Hg₂ZnSeTe₂ (Imm2, orthorhombic) by PBEsol -> formation energy -0.26 eV/atom
Ti3Co2Ga (P4/mmm) by PBEsol -> bulk modulus 161 GPa
Cs2NaInCl6 (Fm-3m) by r2SCAN (remark: without LO-TO splitting) -> highest zone-center phonon 288 cm-1 [observed: highest zone-centre phonon = 292 cm⁻¹ (powder, Raman spectroscopy)]
β-Mg₃As₂ (P-3m1, trigonal) by PET-OMAD-S (machine-learned potential) -> formation energy -0.61 eV/atom [observed: Mg3As2 (phase not stated): formation enthalpy = -88.8 kcal/mol (298 K)]
RbK₃Se₂ (P-4m2, tetragonal) by PBEsol -> electron effective mass 0.31 m_e
Lu₂MoO₆ (I-42m, tetragonal) by r2SCAN -> volume 13.5 Å³/atom
CaZrPt₂Al (I-4m2, tetragonal) by PET-OMAD-S (machine-learned potential) -> shear modulus (Hill average) 23.42 GPa, Young's modulus (Hill average) 65.57 GPa, elastic constant C11 117.8 GPa, elastic constant C12 102.7 GPa, elastic constant C13 93.13 GPa, elastic constant C33 184.5 GPa
Sn₃Ge₂SiN₈ (R3m, rhombohedral), under 1.5 GPa by r2SCAN -> volume 11.1 Å³/atom
HfTi3Cu2 (P4mm) by HSE06 -> computed band gap 0.00 eV
Cu2AlSi2 (P-3m1) by HSE06 (remark: without LO-TO splitting) -> highest zone-center phonon 297 cm-1
Mn7Al2 (P-3m1) by PET-OMat-S (machine-learned potential) -> shear modulus (Hill average) 89.54 GPa, Young's modulus (Hill average) 216.2 GPa, elastic constant C11 273.1 GPa, elastic constant C12 65.31 GPa, elastic constant C13 37.92 GPa, elastic constant C33 280.1 GPa
In₄BP₅ (R3m, rhombohedral) by LDA -> volume 22.3 Å³/atom
NiAu₂CuSn₂ (Immm, orthorhombic) by r2SCAN -> longest distance from Au to its first shell of neighbours 2.889 Å
BaAuAgGe₂ (I-4m2, tetragonal) by PBEsol -> resistivity at 300 K 18.9 μΩ cm
RhPtZnSn (Pmmm) by BLYP -> volume 17.1 Å³/atom
β-HfNCl by PBEsol -> lowest optical phonon at the zone centre (negative if imaginary) 105.0 cm⁻¹
AgSbF₄ (P4/mmm, tetragonal) by r2SCAN -> electron effective mass 0.50 m_e
Ba₆SnS₈ (Fm-3m, cubic) by TM -> electron effective mass 0.39 m_e
InSb, +3% biaxial strain parallel to (001) by PET-OMAD-S+D3(BJ) (machine-learned potential) -> energy relative to the unstrained cell 9.526 meV/atom, mean in-plane stress, positive in tension 1.415 GPa
BeInAlS4 (I-4) by r2SCAN -> static dielectric constant 8.3
Fe₆ZnSi (P4/mmm, tetragonal), lattice parameters set to Fe₆SnSi values by PBEsol+SOC -> magnetic moment 1.54 μB/atom
MgHgTe₂ (P3m1, trigonal) by PET-MAD-S 1.6 (machine-learned potential) -> formation energy -0.64 eV/atom
MgScRh (I4mm, tetragonal) by PET-OMat-S (machine-learned potential) -> volume 18.6 Å³/atom
Mg₆HfO₈ (Fm-3m, cubic) by DD-RSH-CAM+SOC -> computed smallest direct gap 8.205 eV
CaMg₂Au₂ (I4/mmm, tetragonal) by LDA -> volume 21.1 Å³/atom
PtCuAl₂ (P-6m2, hexagonal) by LDA -> density of states within about 0.2 eV of the Fermi level 0.327 states/eV per atom
TaAgCu₄ (F-43m, cubic) by r2SCAN -> formation energy 0.11 eV/atom
Ti₅MoSb₂ (P-4m2, tetragonal) by LDA -> density of states within about 0.2 eV of the Fermi level 1.466 states/eV per atom
Ba₃HfTi₂O₉ (P-3m1, trigonal) by mBJ -> computed band gap 3.17 eV
CdSn₂I₆ (C2/m, monoclinic) by LDA -> volume 37.1 Å³/atom
Cs₂Ag₃H₅ (C2/m, monoclinic), lattice parameters set to Cs₂Na₃H₅ values by DD-r2SCANH -> computed smallest direct gap 2.743 eV
SbAlPAs (Cc), on the lattice of TlAlPAs by TASK -> density of states within about 0.2 eV of the Fermi level 0.244 states/eV per atom